Calculated properties

compound & symmetry & system & functional & remark & result & expt. \\
\hline
rhombohedral Al2Se3 (dialuminum triselenide) & #146 & neutral Al_i center, 40-atom supercell & GGA-PBEsol & doubtful & calculated max. energy gap near E_F 0.808 eV & undoped Al2Se3 (α): band gap 3.1 eV \\
rhombohedral Sn12Hf4PS31 & #160 & - & r2SCAN+D3(BJ) & - & calculated max. energy gap near E_F 0.666 eV; calculated ε(lowest unoccupied) − ε(highest occupied) 0.666 eV & - \\
orthorhombic ordered TiSi0.5Ge0.5O4 & #71 & neutral V_O center (next to 1 Ge, 1 Si and 1 Ti), 36-atom supercell & r²SCAN & - & calculated max. energy gap near E_F 1.172 eV; calculated ε(lowest unoccupied) − ε(highest occupied) 1.172 eV & - \\
monoclinic ordered PbZr0.5Ti0.5O3 & #6 & neutral V_O center (next to 2 Ti), 30-atom supercell & LAK & - & calculated max. energy gap near E_F 1.589 eV; calculated ε(lowest unoccupied) − ε(highest occupied) 1.173 eV & - \\
Sb3AsSe3 & R3m & neutral Se-on-Sb antisite, 28-atom cell & r²SCAN & - & calculated max. energy gap near E_F 0.874 eV; calculated ε(lowest unoccupied) − ε(highest occupied) 0.000 eV & - \\
MgO & Fm-3m & Cu substituting for Mg, 1 in 16 & r²SCAN & - & calculated max. energy gap near E_F 3.602 eV; calculated ε(lowest unoccupied) − ε(highest occupied) 0.000 eV & undoped MgO (Fm-3m): band gap 7.8 eV \\
monoclinic ordered Ge0.125Si0.875 & #6 & As_Ge center, 1/4 substitution & r²SCAN & - & calculated max. energy gap near E_F 0.445 eV; calculated ε(lowest unoccupied) − ε(highest occupied) 0.000 eV & - \\
α-cristobalite-like carbon dioxide & #92 & Sb_C center, 25% Sb doping & GGA-PBEsol & - & calculated max. energy gap near E_F 2.819 eV; calculated ε(lowest unoccupied) − ε(highest occupied) 0.000 eV & - \\
orthorhombic ordered Sn0.5Si0.5O2 & #65 & N_O center (4-fold site), 12.5% N-doped, +3% (010) epitaxial strain ({110} in tetragonal indexing) & HSE06@PBE & - & calculated max. energy gap near E_F 2.685 eV; calculated ε(lowest unoccupied) − ε(highest occupied) 2.685 eV; total spin magnetic moment of the cell 1 μ_B; maximum atom-resolved spin moment 0.316 μ_B & - \\
gamma-lithium aluminium oxide & - & neutral Al_i center, 32-atom supercell & HSE06@PBE & - & calculated max. energy gap near E_F 1.999 eV; calculated ε(lowest unoccupied) − ε(highest occupied) 1.299 eV; total spin magnetic moment of the cell 1 μ_B; maximum atom-resolved spin moment 0.050 μ_B & - \\
Mg5ZnO6 & C2/m & neutral O vacancy (next to 6 Mg), 24-atom cell & GGA-PBEsol & - & calculated max. energy gap near E_F 1.330 eV; calculated ε(lowest unoccupied) − ε(highest occupied) 1.330 eV & - \\
hexagonal MgNa6O4 & #186 & neutral V_O center (6-fold site), 44-atom supercell & PBE0@PBE & - & calculated max. energy gap near E_F 2.234 eV; calculated ε(lowest unoccupied) − ε(highest occupied) 1.625 eV & - \\
AlAsN2O & Cc & Hg substituting for Al, 1 in 6 & r2SCAN+D3(BJ)-ATM & - & calculated max. energy gap near E_F 2.628 eV; calculated ε(lowest unoccupied) − ε(highest occupied) 0.463 eV & - \\
trigonal ordered In0.75Al0.25N & #156 & neutral V_In center (site 3 of 3), 32-atom supercell & r2SCANh & - & calculated max. energy gap near E_F 0.975 eV; calculated ε(lowest unoccupied) − ε(highest occupied) 0.975 eV; total spin magnetic moment of the cell 3 μ_B; maximum atom-resolved spin moment 0.680 μ_B & - \\
monoclinic VTaAl2O8 & #8 & neutral Vac_O center (site 7 of 8), 36-atom supercell & GGA-PBEsol & - & calculated max. energy gap near E_F 2.150 eV; calculated ε(lowest unoccupied) − ε(highest occupied) 0.207 eV & - \\
monoclinic Zn2MgO3 & #4 & - & HSE06@PBE & - & calculated max. energy gap near E_F 3.226 eV; calculated ε(lowest unoccupied) − ε(highest occupied) 3.226 eV & Zn2MgO3 (alloy, P63mc): band gap 3.99 eV (film, optical transmission) \\